Formula; Space group; Method; Cell volume per atom [Å^3/atom]; observed
RhCo2Ni; Pmm2; PET-OMat-S (machine-learned potential); 12; -
orthorhombic Na3LiBr2Cl2; Cmm2; DFT (PBE); 30; -
A15 Ta3Au; -; PET-MAD-S 1.6 (machine-learned potential); 18; volume = 17.78 Å³/atom (diffraction)
monoclinic In2Ga3AlP6 (indium gallium aluminum phosphide); Pm; GFN1-xTB (tight binding); 23; -